Simulation summary

Calculations on NbSiAs in P4/nmm, #129 (external pressure of 2 GPa) with DFT (r2SCAN) yield a density of electronic states g(E) within roughly 0.2 eV on either side of the Fermi level of 0.179 states/eV per atom, a Drude plasma energy ħω_p averaged over directions of 2.176 eV, an ω$_{p}$ (basal plane) of 2.248 eV, an intraband plasma energy for polarisation parallel to the c axis of 2.027 eV, a product of resistivity and electron mean free path, averaged over directions of 49.39 10⁻¹⁶ Ω m² and a basal-plane ρλ of 45.48 10⁻¹⁶ Ω m².
As measured, Mg0.5Zn0.5O (alloy, P63mc) has a band gap of 4.5 eV (film). Calculations on ordered Mg$_{0.5}$Zn$_{0.5}$O in P3m1, #156 (+1.5% equibiaxial strain in (0001)) with GW (G₀W₀@PBE) yield a calculated minimum direct band gap of 3.534 eV.
Calculations on WTaGe$_{2}$Si$_{2}$ in P4/mmm, #123 with DFT-PBEsol yield a Poisson's ratio (Voigt–Reuss–Hill average) of 0.185, a polycrystalline longitudinal elastic wave velocity v$_{l}$ of 6.114 km s⁻¹, a polycrystalline shear wave velocity of 3.802 km s⁻¹ and a θ$_{D}$^el of 510.8 K.
With GFN1-xTB (tight binding), we obtain for wurtzite InN in P63mc (+4.5% biaxial strain in the (0001) plane, other dimensions held) an energy difference ΔE with respect to the unstrained lattice of 34.58 meV/atom and a mean in-plane normal stress in the tension-positive convention of 6.408 GPa.
With DFT (LDA), we obtain for γ-molybdenum monocarbide in P-6m2, #187 a volume per atom of 10.0 A^3/atom.
With DFT-PBEsol, we obtain for Pt$_{2}$Ga$_{3}$ in P-3m1, #164 an enthalpy of formation of -0.61 eV per atom.
When ZnSe (F-43m) is measured, the shear modulus is 29.1 GPa, the Young's modulus is 66 GPa (single crystal), the C11 is 87.2 GPa (zinc blende), the C12 is 52.4 GPa (zinc blende), the C44 is 40.6 GPa (298 K) and the Poisson's ratio is 0.28 (sphalerite, CVD material). Calculations on zinc-blende ZnSe in F-43m, #216 with PET-OMAD-S (machine-learned potential) yield a polycrystalline shear modulus in the Voigt-Reuss-Hill approximation of 27.90 GPa, a modulus of elasticity (Hill average) of 72.82 GPa, a C$_{11}$ of 85.18 GPa, a C$_{12}$ of 50.90 GPa, a C$_{44}$ of 38.66 GPa and a Poisson's ratio (Voigt–Reuss–Hill average) of 0.305.
When unstrained V (bcc, Im-3m) is measured, the resistivity is 20 μΩ cm (300 K). Calculations on vanadium (V) in Im-3m, #229 (+0.75% equibiaxial strain in (110)) with DFT-PBEsol yield an electrical resistivity at 300 K of 24.3 μΩ·cm.
In the lab, CaO (Fm-3m) shows a volume of 13.92 Å³/atom (300 K, diffraction). With DFT (r2SCAN), we obtain for rock-salt CaO in Fm-3m a volume per atom of 13.9 A^3/atom.
Calculations on B2 LiAg (-1% equibiaxial strain in (110)) with DFT (r2SCAN) yield a density of electronic states g(E) within roughly 0.2 eV on either side of the Fermi level of 0.275 states/eV per atom, a ⟨v$_{F}$⟩ of 10.79 10⁵ m/s, a Drude plasma energy ħω_p averaged over directions of 7.761 eV, a product of resistivity and electron mean free path, averaged over directions of 9.765 10⁻¹⁶ Ω m², an energy difference ΔE with respect to the unstrained lattice of 0.594 meV/atom and a mean in-plane normal stress in the tension-positive convention of -0.730 GPa.
Calculations on HfSnS$_{4}$ in I-4, #82 with DFT-PBEsol yield a C$_{13}$ of 14.10 GPa, a C$_{33}$ of 29.56 GPa, a C$_{44}$ of 10.88 GPa, a Poisson's ratio (Voigt–Reuss–Hill average) of 0.248, a polycrystalline longitudinal elastic wave velocity v$_{l}$ of 2.184 km s⁻¹ and a polycrystalline shear wave velocity of 1.264 km s⁻¹.
Calculations on L21 ZrCu$_{2}$In with DFT-PBEsol yield a density of electronic states g(E) within roughly 0.2 eV on either side of the Fermi level of 0.331 states/eV per atom, a ⟨v$_{F}$⟩ of 6.884 10⁵ m/s, a polycrystalline shear modulus in the Voigt-Reuss-Hill approximation of 55.75 GPa, a modulus of elasticity (Hill average) of 146.7 GPa, a C$_{11}$ of 177.0 GPa and a C$_{12}$ of 110.5 GPa.